PBE gives yttrium scandium nitride (Y₃Sc₄N₇) [R3m] a lattice constant a of 3.317 Å, a lattice constant c of 56.82 Å, a density of 5.011 g/cm³ and a mean distance to the nearest neighbour of 2.332 Å.
PBEsol gives copper aluminum chloride (CuAlCl₄) [P4̄2c] (uniaxially strained by +1% along [001]) a lattice constant a of 5.373 Å, a lattice constant c of 9.975 Å, a density of 2.680 g/cm³, a mean distance to the nearest neighbour of 2.182 Å, a shortest distance from Cl to its first shell of neighbours of 2.159 Å and a longest distance from Cl to its first shell of neighbours of 2.297 Å. Experimentally, unstrained CuAlCl4 (P-42c) has a = 5.441, c = 10.113 Å (single crystal, single-crystal X-ray diffraction).